| Compound | Space group | Theory | Bulk modulus [GPa] | expt. |
|---|---|---|---|---|
| cubic scandium(III) oxide | Ia-3 | r2SCAN, Reuss's bound at 300 K | 175 | bulk modulus 189 GPa (powder, equation of state) |
| titanite-type CaSi2O5 | - | B3LYP, Reuss's bound, as under hydrostatic pressure | 167 | bulk modulus 178.2 GPa (single crystal, single-crystal X-ray diffraction to 5.9 GPa) |
| ferroselite (iron diselenide) | - | vdW-DF2 | 87 | bulk modulus 114.1 GPa (marcasite-type orthorhombic, single crystal, 300 K, single-crystal X-ray microdiffraction in diamond anvil cell) |
| rock-salt lithium hydride | - | AM05 | 35 | bulk modulus 36 GPa (NaCl) |